First-principles data

According to r2SCAN, the (101) surface of MnAl (I41/amd) (9.9 Å film) (remark: doubtful: it includes the strain energy of another functional's geometry) has a γ_surf of 2.17 J/m². According to PBEsol, a neutral Rb vacancy (site 2 of 2) in Rb4KI5 (Immm) (30-atom cell, from the pure elements) (remark: doubtful) has an E_f of 4.38 eV. At the r²SCAN+rVV10 level, Cd2Sn4Se5S (Cmmm, no. 65) shows a density of states N(E) averaged over approximately EF ± 0.4 eV of 0.087 states/eV per atom and an alloy formation enthalpy from the I4/mmm parent compounds CdSn2S3 and CdSn2Se3 of 3.401 meV/atom. According to MACE-MPA-0 (machine-learned potential), Y2PtAl (P4/mmm) has an isotropic shear modulus μ (Hill approximation) of 32.77 GPa, a Young's modulus (Voigt–Reuss–Hill average) of 86.80 GPa, a c11 of 124.2 GPa, a c12 of 65.97 GPa, a c13 of 69.72 GPa and a c33 of 90.94 GPa. According to r2SCAN, Pt replacing Cu (site 1 of 2) in Cu3SbS4 (Pmn21, no. 31) (substitution level 1/12) has a density of states N(E) averaged over approximately EF ± 0.4 eV of 0.315 states/eV per atom. According to PET-OMAD-S+D3(BJ) (machine-learned potential), Cs4Te5Se (Cm, no. 8) has a transverse sound velocity vt of the polycrystalline aggregate of 1.374 km/s and a θD^el of 135.5 K. According to HSE06, a neutral Zr vacancy (11-fold site) in Zr6PtGe2 (P31m, no. 157) (supercell size: 27 atoms) has a density of states N(E) averaged over approximately EF ± 0.4 eV of 0.778 states/eV per atom. At the SOGGA level, the (10-11) Li2NbF6 surface (P-31m, no. 162) (12.5 Å thick film) shows a work function of 3.78 eV. According to r2SCAN, EuIr2Si2 (I4/mmm, no. 139) has a net spin moment of 1.36 Bohr magnetons per atom. At the HSE06 level, the (110) In2PAs surface (Pmn21, no. 31) (8.2 Å thick film) shows a calculated lowest direct bandgap of 1.399 eV. At the r2SCAN level, Ruddlesden-Popper dibarium stannate (I4/mmm, no. 139) shows a heat of formation of -2.65 eV/atom. At the TM level, Ti2MnRh2AuAlGa (I212121) (remark: doubtful: it includes the strain energy of another functional's geometry) shows a heat of formation of -0.66 eV/atom. At the rVV10 level, a neutral Sn vacancy in Sn2Ge3SiN8 (Imm2) (28-atom cell) (remark: doubtful: the run may have ended in a false, metastable or unconverged electronic or spin state) shows a total spin magnetic moment of the cell of 0.002 Bohr magnetons and a maximum spin magnetic moment on a single atom of 0.001 Bohr magnetons. At the LDA level, vanadium replacing Si in Cu2HgSiS2Se2 (C2, no. 5) (substitution level 1/4) (remark: doubtful: it includes the strain energy of another functional's geometry) shows an energy of substitution of 0.12 eV. According to DD-PBE0, GaAl5Sb6 (Pmm2, no. 25) has a calculated largest energy gap near the Fermi level of 1.385 eV and a calculated energy separation between the highest filled and lowest empty states of 1.385 eV. According to HSE12s+SOC, a thin (10-10)-oriented layer of Ba2YS3 (approximately 14 Å thick, indexed in the ordered unit cell, with Pb on the outermost Ba sites) has a calculated band-gap energy of 0.00 eV. At the LDA level, the (010) Ge2Si2C surface (Cm, no. 8) (5.4 Å thick film) shows a work function of 5.23 eV. At the MS1 level, the (001) Au2Ag3 surface (C2/m, no. 12) (9.1 Å thick film) shows a work function of 4.27 eV. At the r2SCAN level, Hf2V3Mo2 (C2/m, no. 12) shows a density of states N(E) averaged over approximately EF ± 0.4 eV of 1.265 states/eV per atom. According to WC, a neutral Bi vacancy (site 2 of 2) in Cs3RbAg2Bi2 (Pm) (32-atom cell) (remark: doubtful) has a total spin magnetic moment of the cell of 0.000 Bohr magnetons and a maximum spin magnetic moment on a single atom of 0.000 Bohr magnetons. At the r2SCAN level, Pd3Ag4 (Immm) shows a V/N of 16.2 A^3/atom. According to r2SCAN, the (110) Co2Pt2Cu surface (Imm2, no. 44) (4.3 Å thick film) has a net spin moment of 0.98 Bohr magnetons per atom. At the HSE06+D3 level, WMoS2Se2 (P2/m, no. 10) shows a calculated lowest direct bandgap of 1.897 eV. As measured, WMoS2Se2 (alloy, P63/mmc) has an optical gap of 1.74 eV (nanostructure, UV-Vis absorbance). According to r2SCAN, the (11-20) La2PTe surface (R3m, no. 160) (8.5 Å thick film) has a γ_surf of 0.97 J/m².